Simulation summary

Calculations on Fe3Si (Fm-3m) with DFT-r2SCAN yield a DOS within ~0.4 eV of E_F of 0.751 states/eV per atom, a degree of spin polarisation around E_F of -44.05 % and a highest spin moment of any atom of 2.610 μB. In the lab, it shows an ordered moment of 1.35 μB (DO3 ordered, for Fe, polarized neutron diffraction).